DFT results

Compound  Space group  System  experiment  Method  Remark  Result
LaYO3  C2/m  -3% biaxial strain in the (001) plane, other dimensions held  -  PBEsol  -  electron effective mass 1.19 mₑ
Ta  Im-3m  -  bulk modulus 192 GPa (bcc, Vinet fit, Ar pressure medium, high-pressure XRD)  PW91  -  incompressibility 197 GPa
TiTa3  R-3m, rhombohedral  -  -  MACE-MPA-0 (machine-learned potential)  -  formation energy from the elements 0.0 eV per atom
Mg2Cd4ZnHgTe8  Imm2  -  -  CHGNet 0.3.0 (machine-learned potential)  -  cell volume per atom 35 Å^3/atom
MoSi2-type FeAl2  I4/mmm  -  -  PBEsol  -  incompressibility 156 GPa
GeSi9  R3m, rhombohedral  [1-100] axis strained uniaxially by +2%  -  PBE  -  calculated VBM–CBM gap 0.5 eV
TiPbS2Se2  P3m1  -0.75% biaxial strain in the (0001) plane  -  rev-vdW-DF2  -  calculated VBM–CBM gap 0.0 eV
HfSi2O6  C2  -  -  PBEsol  -  ε_s 5
CdS2  Pa-3, cubic  in the ZnS2 lattice  -  PBE  -  mean nearest-neighbour (NN) spacing 2.205 Å; mean Cd-site bond distance (CN = 6) 2.551 Å
BaSrZr2O6  P4/mmm  +4.5% shear strain between [100] and [001]  -  PBE  doubtful  harmonic average of the effective mass of holes over crystal directions 1.230 mₑ
CoV2  Fm-3m, cubic  -  -  LDA  -  formation energy from the elements 0.3 eV per atom
Ag2TaNbO6  R3, rhombohedral  (0001) in-plane biaxial strain of +2%  -  r2SCAN  -  calculated VBM–CBM gap 2.2 eV
B20 CoGe  P213, cubic  -  -  SevenNet-l3i5 (machine-learned potential)  -  cell volume per atom 13 Å^3/atom
CoCu  Cmmm, orthorhombic  at 10 GPa  -  MACE-MPA-0 (machine-learned potential)  -  cell volume per atom 11 Å^3/atom
GeSi3  P-6m2  -0.75% biaxial strain in the (11-20) plane  -  HSE06  -  calculated VBM–CBM gap 0.8 eV
Sb  P63/mmc, hexagonal  -  -  PBE  doubtful: it includes the strain energy of another functional's geometry  energy relative to the Pm-3m phase 248.7 meV/atom
Ga3NO3  P63/m  +1% biaxial strain in the (0001) plane  -  PBEsol  -  strain along the (0001) plane normal -0.651 %
cubic BaZrO3  Pm-3m, cubic  (001) in-plane biaxial strain of -3%  unstrained BaZrO3 (Pm-3m): volume 14.73 Å³/atom (diffraction)  PET-MAD-S 1.6+D3(BJ) (machine-learned potential)  -  cell volume per atom 14 Å^3/atom
Hg2SSe  P3m1, trigonal  -  -  PBE+D3(BJ)  -  formation energy from the elements -0.2 eV per atom
InGa2AlSe4  P3m1  +2% biaxial strain in the (0001) plane, other dimensions held  -  HSE06@PBE  -  calculated lowest direct bandgap 1.182 eV
Sn3SiO8  Immm, orthorhombic  -  -  PBEsol  -  electron effective mass 0.22 mₑ
AlInN2  Pmma, orthorhombic  -  -  LDA  doubtful: it includes the strain energy of another functional's geometry  formation energy from the elements -0.5 eV per atom
ZnGeN2  R3m, rhombohedral  -  ZnGeN2 (orthorhombic, Pna21): band gap 3.3 eV  HSE06  -  calculated VBM–CBM gap 0.3 eV
FeSi-type RuSi  P213, cubic  -  -  PBE  -  Hill-averaged shear modulus G_H 100.6 GPa; aggregate Young's modulus Y (VRH) 259.9 GPa; C11 294.2 GPa; C12 164.9 GPa; C44 135.4 GPa
RbAg3O2  P-3m1, trigonal  -  -  PBE+D3  -  harmonic average of the effective mass of holes over crystal directions 0.780 mₑ
Li2PbNP  P4/mmm, tetragonal  -  -  r2SCAN  -  electronic density of states near the Fermi level (within about 0.2 eV) 0.482 states/eV per atom
InBP2  P3m1  -  -  PBEsol  doubtful: it includes the strain energy of another functional's geometry  formation energy from the elements 0.1 eV per atom
Pb2HgS2Se  P3m1, trigonal  -  -  PBE+U  -  cell volume per atom 26 Å^3/atom
ScTaO4  P-4m2, tetragonal  -  -  r2SCAN+D3(BJ)  -  formation energy from the elements -3.4 eV per atom
HfTi2SiO8  Pmmm, orthorhombic  at 7.5 GPa  -  r2SCAN  -  lattice parameter a 2.941 Å; unit-cell edge length b 6.391 Å; lattice parameter c 6.436 Å; crystal density 5.907 g/cm3; mean nearest-neighbour (NN) spacing 1.884 Å
CaAl2HfO6  Pmma, orthorhombic  Pmma ordering, 67% unlike pairs  -  PBEsol  -  harmonic average of the effective mass of holes over crystal directions 1.099 mₑ; ΔE relative to the Imm2 configuration 11.14 meV/atom
Bi2Te2S  -  2D sheet  -  RPBE+D3  without LO-TO splitting  top zone-centre optical mode 215 1/cm